We ran PBEsol on monoclinic ScTaFeGe2 in No. 12 (on the lattice of ScZrFeGe2) and found that its DOS within ~0.2 eV of EF is 0.560 states/eV per atom, its modulus of rigidity (Hill average) is 60.83 GPa, its Hill-averaged Young's modulus is 155.3 GPa, its ν_VRH is 0.277, its polycrystalline longitudinal sound velocity is 4.780 km/s and its speed of sound (shear waves, polycrystal) is 2.656 km/s.
We ran PBEsol on Fe2Ni7 in P-62m (+1.2% biaxial strain in the (10-10) plane) and found that its DOS within ~0.2 eV of EF is 0.936 states/eV per atom, its near-EF spin polarization is -62.57 %, its largest single-site spin moment (m_max) is 2.650 μ_B, its energy difference ΔE with respect to the unstrained lattice is 3.411 meV atom⁻¹ and its mean in-plane stress σ∥ (positive = tensile) is 4.175 GPa.
We ran HSE06 on Au2AgCu2Zn2 in C2/m and found that its DOS within ~0.2 eV of EF is 0.240 states/eV per atom.
We ran PBEsol on trigonal TiMoSi2C4 in No. 156 and found that its DOS within ~0.2 eV of EF is 0.277 states/eV per atom, its modulus of rigidity (Hill average) is 81.35 GPa, its Hill-averaged Young's modulus is 215.5 GPa, its elastic constant C11 is 342.6 GPa, its elastic constant C12 is 145.7 GPa and its elastic constant C13 is 127.8 GPa.
We ran r²SCAN on orthorhombic ZrZnPbAl in No. 47 (-0.8% biaxial strain in the (001) plane) and found that its DOS within ~0.2 eV of EF is 0.418 states/eV per atom, its energy difference ΔE with respect to the unstrained lattice is 0.956 meV atom⁻¹ and its mean in-plane stress σ∥ (positive = tensile) is -0.829 GPa.
When rhombohedral Ti3Ru4Zn in No. 166 is calculated with PBEsol, the DOS within ~0.2 eV of EF is 0.615 states/eV per atom.
We ran r²SCAN on tetragonal Ti7Cr in No. 139 and found that its DOS within ~0.2 eV of EF is 1.738 states/eV per atom.
We ran HISS+SOC on beta-tungsten monoboride (+1.6% uniaxial strain along [010], other dimensions held) and found that its DOS within ~0.2 eV of EF is 0.330 states/eV per atom, its average electron speed at the Fermi level is 7.555 10⁵ m/s, its energy difference ΔE with respect to the unstrained lattice is 4.660 meV atom⁻¹ and its uniaxial normal stress (compression negative) is 9.058 GPa.
When hexagonal HfCuIn in No. 189 (+1.5% biaxial strain in the (0001) plane, other dimensions held) is calculated with r²SCAN, the DOS within ~0.2 eV of EF is 0.344 states/eV per atom, the energy difference ΔE with respect to the unstrained lattice is 7.057 meV atom⁻¹ and the mean in-plane stress σ∥ (positive = tensile) is 4.071 GPa.
When cubic Mn3Ge in No. 221 is calculated with r²SCAN, the DOS within ~0.2 eV of EF is 0.617 states/eV per atom, the average electron speed at the Fermi level is 2.666 10⁵ m/s, the near-EF spin polarization is -36.55 % and the largest single-site spin moment (m_max) is 3.083 μ_B. Measurements on Mn3Ge (P63/mmc) find an ordered moment of 2.2 μB (for Mn, give or take 0.1, at 10 K, by polarised neutron diffraction, on a single crystal).
We ran HSE12s on rhombohedral nickel ditelluride (NiTe2) in No. 166 and found that its DOS within ~0.2 eV of EF is 0.441 states/eV per atom and its average electron speed at the Fermi level is 5.550 10⁵ m/s.
We ran PBEsol on tetragonal Cs2VCl5Br in No. 107 (remark: doubtful: the average over energy may be far from the value at the Fermi level itself, and can even change the other way) and found that its DOS within ~0.2 eV of EF is 0.818 states/eV per atom.
We ran LDA on cubic FeAg3 in No. 221 (remark: not the ground state) and found that its DOS within ~0.2 eV of EF is 1.766 states/eV per atom, its average electron speed at the Fermi level is 1.619 10⁵ m/s, its near-EF spin polarization is -84.40 % and its largest single-site spin moment (m_max) is 2.720 μ_B.
When tetragonal MoCo4Al5 in No. 123 (-3% biaxial strain in the (100) plane) is calculated with PBEsol (remark: doubtful: the average over energy may be far from the value at the Fermi level itself, and can even change the other way), the DOS within ~0.2 eV of EF is 0.595 states/eV per atom.
We ran LDA on tetragonal InGaAsSb in No. 123 (at 1 GPa) and found that its DOS within ~0.2 eV of EF is 0.520 states/eV per atom and its average electron speed at the Fermi level is 8.648 10⁵ m/s.
When U3Si in I4/mcm (+2.4% biaxial strain in the (100) plane) is calculated with PBEsol, the DOS within ~0.2 eV of EF is 2.270 states/eV per atom, the energy difference ΔE with respect to the unstrained lattice is 20.98 meV atom⁻¹ and the mean in-plane stress σ∥ (positive = tensile) is 7.140 GPa.
We ran PBEsol on rhombohedral Nb3Mo3PbGe in No. 146 (+2% uniaxial strain along [0001]) and found that its DOS within ~0.2 eV of EF is 0.443 states/eV per atom, its energy difference ΔE with respect to the unstrained lattice is 4.503 meV atom⁻¹ and its uniaxial normal stress (compression negative) is 4.260 GPa.
We ran r²SCAN on L12 NbCo3 in No. 221 (-1.6% uniaxial strain along [001]) and found that its DOS within ~0.2 eV of EF is 0.767 states/eV per atom, its average electron speed at the Fermi level is 2.955 10⁵ m/s, its energy difference ΔE with respect to the unstrained lattice is 2.747 meV atom⁻¹ and its uniaxial normal stress (compression negative) is -4.529 GPa.
When cubic PdAuAgIn in No. 216 is calculated with BLYP, the DOS within ~0.2 eV of EF is 0.369 states/eV per atom and the average electron speed at the Fermi level is 10.50 10⁵ m/s.
We ran optB88-vdW on La2Pt3Zn3 in Amm2 and found that its DOS within ~0.2 eV of EF is 0.508 states/eV per atom.
When AlPbTe3 in P-31m is calculated with r2SCAN+rVV10, the DOS within ~0.2 eV of EF is 0.599 states/eV per atom.
When monoclinic Sn4PbSiN2 in No. 10 is calculated with rev-vdW-DF2, the DOS within ~0.2 eV of EF is 0.401 states/eV per atom.
We ran SCAN+rVV10 on rhombohedral HfTi3CrC5 in No. 160 (-2.25% biaxial strain in the (0001) plane, other dimensions held) and found that its DOS within ~0.2 eV of EF is 0.253 states/eV per atom, its energy difference ΔE with respect to the unstrained lattice is 22.84 meV atom⁻¹ and its mean in-plane stress σ∥ (positive = tensile) is -16.52 GPa.
We ran WC on CaF2-type platinum dialuminide (+2% uniaxial strain along [111]) and found that its DOS within ~0.2 eV of EF is 0.394 states/eV per atom and its average electron speed at the Fermi level is 9.899 10⁵ m/s.
When orthorhombic Ta3W3Mo2 in No. 71 is calculated with vdW-DF, the DOS within ~0.2 eV of EF is 0.470 states/eV per atom.
When tetragonal CoNi2Zn in No. 123 is calculated with PBEsol+SOC, the DOS within ~0.2 eV of EF is 0.892 states/eV per atom, the largest single-site spin moment (m_max) is 1.681 μ_B and the maximum absolute local orbital moment is 0.081 μ_B.
When tetragonal VNi2Al in No. 123 (-1% biaxial strain in the (001) plane) is calculated with r²SCAN, the DOS within ~0.2 eV of EF is 0.887 states/eV per atom, the average electron speed at the Fermi level is 3.250 10⁵ m/s, the energy difference ΔE with respect to the unstrained lattice is 0.865 meV atom⁻¹ and the mean in-plane stress σ∥ (positive = tensile) is -1.570 GPa.
When rhombohedral TaNbPtCo3 in No. 160 is calculated with r²SCAN (remark: doubtful: the cells may be in different spin or electronic states, so their differences needn't come from the stated change), the DOS within ~0.2 eV of EF is 1.267 states/eV per atom.
We ran PBEsol on orthorhombic Ti2Au2Al3Ga in No. 69 and found that its DOS within ~0.2 eV of EF is 0.493 states/eV per atom.
When tetragonal TaPdNi2 in No. 123 (on the lattice of TaFeNi2) is calculated with PBEsol, the DOS within ~0.2 eV of EF is 1.505 states/eV per atom, the average electron speed at the Fermi level is 1.998 10⁵ m/s and the largest single-site spin moment (m_max) is 0.000 μ_B.
When orthorhombic Co3PdNi2 in No. 38 is calculated with PBEsol, the DOS within ~0.2 eV of EF is 0.908 states/eV per atom, the near-EF spin polarization is -69.14 % and the largest single-site spin moment (m_max) is 1.811 μ_B.
When monoclinic HfTaNbWC4 in No. 8 (-1% uniaxial strain along [001]) is calculated with r²SCAN, the DOS within ~0.2 eV of EF is 0.295 states/eV per atom, the energy difference ΔE with respect to the unstrained lattice is 1.805 meV atom⁻¹ and the uniaxial normal stress (compression negative) is -5.158 GPa.